With r²SCAN, we obtain for MgFeGe in P4/nmm, #129 a shear modulus of 46 GPa and a Young's modulus of 118 GPa. Calculations on Hf3IrN in Cmcm, #63 with r²SCAN yield a net magnetic moment of 0.00 μB per atom. With r²SCAN, we obtain for V2Cu in P2_1/m, #11 a density of 7.16 g/cm³, an energy above competing phases of 18 meV/atom, a cohesive energy of 4.40 eV/atom and a states at Fermi level of 0.64 per eV per atom. Calculations on Cd3As2 (cadmium arsenide) in Ia-3, #206 with r²SCAN+rVV10 yield an elongation of the equilibrium shape of 1, a flatness of the equilibrium shape of 1, a share of the equilibrium shape on its main form of face of 61 %, a mean surface energy of the equilibrium shape of 0.542 J/m², a formation energy of a 5 nm particle of -0.028 eV per atom and a sphericity of the equilibrium shape of 0.93. Calculations on Hg7Zn24GeS32 in Cm, #8 with r²SCANh yield a computed band gap with spin-orbit coupling of 1.70 eV, a density of 5.03 g/cm³ and an energy above competing phases of 34 meV/atom. With HSE, we obtain for SrGa2Se4 (strontium selenogallate) in Cccm, #66 a computed band gap of 2.81 eV. With r²SCAN, we obtain for Y2Fe3Al in R-3m, #166 (remark: 65% if the elements aren't told apart) a share of the equilibrium shape on its main form of face of 38 %. With r²SCAN+rVV10, we obtain for La3Pd4Ga7 in C2/m, #12 a formation energy of -0.80 eV per atom. With r²SCAN+U, we obtain for the Li4Ti7O16(021) surface in Pnnm, #58 an adsorption energy of H on an anion of -0.37 eV. Calculations on Ni21Sb2P6 in Fm-3m, #225 with r²SCAN yield a net magnetic moment of 0.00 μB per atom. With HSE, we obtain for MgAl10O16 in R3m a computed band gap of 6.57 eV. Calculations on HfTeO5 in C2/c, #15 with r²SCAN yield a bulk modulus of 211 GPa. With r²SCAN+rVV10, we obtain for YCrO3 (yttrium chromite) in Pnma, #62 a net magnetic moment of 0.00 μB per atom. With r²SCAN+U, we obtain for TaVO5 in C2/c, #15 a volume of 14.3 Å³ per atom. In experiments on TaVO5 (Pnma), the volume is 16.19 Å³/atom (diffraction). With r²SCAN+rVV10, we obtain for Ga3AsTe3 in Cm a net magnetic moment of 0.00 μB per atom. Calculations on the alpha-germanium(100) surface with r²SCAN+rVV10 yield a semilocal electron affinity of 4.16 eV and a semilocal ionisation energy of 4.61 eV. Experimentally, Ge (Fd-3m) has an ionisation energy of 4.8 eV (photoelectric threshold). Experimentally, Ge (diamond, Fd-3m) has an electron affinity of 4.13 eV (298 K). With the study of a defect (r²SCAN, against HSE06's band edges), we obtain for Sn on Bi's site in Aurivillius-phase SrBi2Ta2O9 in Cmc21 a defect's formation energy in mid-gap, under the growth that favours it of 1.04 eV. With the study of doping limits (r²SCAN, against HSE06's band edges), we obtain for Ag2InGaTe2Se2 in C2, #5 a n-type doping limit below the conduction-band bottom of 0.05 eV, a p-type doping limit above the valence-band top of 0.07 eV and a lower doping limit of 0.05 eV. With r²SCAN+rVV10, we obtain for Ca2OTe in P4/nmm, #129 a formation energy of -2.58 eV per atom. Calculations on the Zr8CO3(20-3) surface in C2/m, #12 with GGA-PBEsol yield a surface energy of 1.68 J/m². Calculations on Tl2Te3 (dithallium tritelluride) in C2/c, #15 with r²SCAN yield a density of 7.56 g/cm³, an energy above competing phases of -6 meV/atom and a cohesive energy of 2.43 eV/atom. In the lab, Tl2Te3 (monoclinic, Cc) shows a density of 7.988 g/cm³ (X-ray density, X-ray diffraction). With r²SCAN+rVV10, we obtain for Ti5Te4 in I4/m, #87 a net magnetic moment of 0.00 μB per atom. With r²SCAN+rVV10, we obtain for Ba4In2Te2Se5 in Pnma a net magnetic moment of 0.00 μB per atom. Calculations on Ba16Sc7VMo8O48 in I4/mmm with r²SCAN+U yield a bulk modulus of 158 GPa. With r²SCAN+D4, we obtain for CdC4N2H14Br4 in P2_1/c, #14 a volume of 11.9 Å³ per atom. Calculations on the Fe3Pd(111) surface in Fm-3m, #225 with r²SCAN yield a surface energy of 2.22 J/m². With r²SCAN, we obtain for zirconium thallium carbide MAX phase a volume of 18.6 Å³ per atom. With r²SCAN0, we obtain for Ba24Si7O36(AsO4) in I-4m2, #119 a formation energy of -3.08 eV per atom. Calculations on ScFeGe in P-62m, #189 (non-spin-polarized) with r²SCAN yield a density of 6.39 g/cm³, a cohesive energy of 4.58 eV/atom and a states at Fermi level of 0.37 per eV per atom. With r²SCAN, we obtain for Y2AuGe in Amm2, #38 a mean energy of a set of vacancies of 1.97 eV. With r²SCAN, we obtain for the (001) facet of Pb4Zr3TiO12 (PZT 75/25) in I4mm, #107 a surface energy of 0.70 J/m². With r²SCAN+rVV10, we obtain for the Ge2SiSe6(116) surface in I-42d, #122 a surface energy of 0.61 J/m².